First-principles data

Formula & Space group & System & Functional & Remark & Computed band gap [eV] & experiment \\
\hline
SnGe4S2Se3 & R3m & - & r²SCAN & - & 0.25 & - \\
ZrMo₂B₄ & Immm, orthorhombic & - & HSE & - & 0.00 & - \\
Ta₂Mo & P4/mmm, tetragonal & - & HISS & - & 0.00 & - \\
SrCaAg₂As₂ & P3̄m1, trigonal & (112̄0) facet, 4.5 Å film & GGA-PBEsol & - & 0.21 & - \\
MoPt2Si3 & Pmc21 & - & revTPSS & - & 0.00 & - \\
HfCoAl₂ & Cmcm, orthorhombic & (001) facet, 16.5 Å film & r²SCAN & - & 0.00 & - \\
Ti₃GaO & Cmcm, orthorhombic & (110) facet, 5.9 Å film & HSE & - & 0.00 & bulk Ti3GaO (Cmcm): band gap = 0 eV (metallic, no gap) \\
Ba₂AuP & R3̄m, rhombohedral & - & WC & - & 0.72 & - \\
Li₄SnPbS₄Se₂ & Cm, monoclinic & - & PBEsol+D3 & - & 1.34 & - \\
Mn2ZrGe2 & I4/mmm & - & HSE & - & 0.00 & - \\
Ta2Co2Al & P4/mbm & (100) surface, 10.2 Å film & GGA-PBEsol & - & 0.00 & - \\
La₆Co₂Pd & P3̄1m, trigonal & (112̄0) facet, 7.0 Å film & HSE & - & 0.00 & - \\
SrMgZn & P6̄m2, hexagonal & - & HSE & - & 0.00 & - \\
SrZnGa & P6₃/mmc, hexagonal & - & HISS+SOC & - & 0.00 & - \\
ZrTiNbN₃ & I4mm, tetragonal & - & WC & - & 0.00 & - \\
Nb₂Ru₃Al & P4/mmm, tetragonal & - & HSE & - & 0.00 & - \\
Y₃Au₂Zn & P4/mmm, tetragonal & (110) facet, 7.5 Å film & HSEsol & - & 0.00 & - \\
V₄N₂PAs & P6̄m2, hexagonal & (112̄0) facet, 7.5 Å film & HSEsol & - & 0.00 & - \\
tetragonal Na3SbS4 & P-421c & (001) surface, 10.8 Å film & HSE & - & 3.26 & - \\
NaLi₃Po₄Se₄S₄ & C222, orthorhombic & - & AM05 & - & 0.00 & - \\
Li2O & Pnma & (001) surface, 14.6 Å film & HSE & - & 3.91 & bulk Li2O (Fm-3m): band gap = 8.0 eV \\
PdNiCuIn₂ & P3m1, trigonal & (112̄0) facet, 6.4 Å film & HSE & - & 0.00 & - \\
Sc₂TiZn₃ & P4/mmm, tetragonal & (110) facet, 9.1 Å film & GGA-PBEsol & - & 0.00 & - \\
D019 Ti₃In & P6₃/mmc, hexagonal & (101̄0) facet, 10.1 Å film & v2-sregTM & - & 0.00 & - \\
RbK2Cl3 & Immm & - & GGA-PBEsol & - & 5.04 & - \\
HfTi₂Al₂ & - & thin film exposing the (100) face, about 7 Å thick (on the ordered crystal's own axes), with Ga for the outermost Al & HSE12s & - & 0.00 & - \\
TaNbMoP₃ & Cm, monoclinic & (010) facet, 6.5 Å film & HSE03+SOC & - & 0.00 & - \\
PdZn₃ & I4/mmm, tetragonal & (100) facet, 7.5 Å film & HSE & - & 0.00 & - \\
CdZn₂S₃ & P31m, trigonal & (101̄0) facet, 5.8 Å film & r²SCAN & - & 2.73 & - \\
Zr2BN & Cmcm & (001) surface, 6.4 Å film & HSE & - & 0.00 & - \\
FeMoO₄Cl & P4/nmm, tetragonal & - & HSE03 & not the ground state; doubtful: the k-points may have missed a band edge, or a crossing of bands & 2.71 & - \\
SrPd₂In & R3̄m, rhombohedral & - & r²SCAN & - & 0.00 & - \\